MgSiPAs (R3m), -3% biaxial strain in the (0001) plane | LAK | volume: 22 Å³/atom
Al2 Ga1 In1 O6 (No. 8), (001) biaxial strain, ε = -0.5% | GGA-PBE | volume: 11 Å³/atom
CuZnCr4O8 (I-4m2), +3.6% biaxial strain in the (100) plane | MACE-MPA-0 (machine-learned potential) | volume: 11 Å³/atom
O6 Pb2 Ru1 Ti1 (No. 25) | MACE-MPA-0 (machine-learned potential) | volume: 13 Å³/atom
D023 ZrAl₃ (No. 139), under an applied pressure of 15 GPa | r²SCAN | volume: 15 Å³/atom; vs expt.: ZrAl3 (I4/mmm) at ambient pressure: volume = 17.28 Å³/atom (diffraction)
AlGaZnO4 (R3m) | SevenNet-0 (machine-learned potential) | volume: 11 Å³/atom
GeSi9 (I-4m2), -0.8% uniaxial strain along [100] | SevenNet-l3i5 (machine-learned potential) | volume: 21 Å³/atom
Mg2 O6 Sc1 Ta1 (No. 123) | r²SCAN | volume: 12 Å³/atom